Formula; Space group; Case; measured; Theory; Mean atomic volume [A^3/atom]
orthorhombic Cs2PdS2; Immm, No. 71; -; -; PBEsol; 27.9
B19 VPt; Pmma, No. 51; +1.6% [010] uniaxial strain; unstrained VPt (P4/mmm): volume = 14.08 Å³/atom (diffraction); optB88-vdW; 14.4
tetragonal SrYNO; P4/mmm, No. 123; -; -; BLYP; 16.7
Ga3AlN3Sb; R3m; -; -; PET-OMat-S (machine-learned potential); 15.2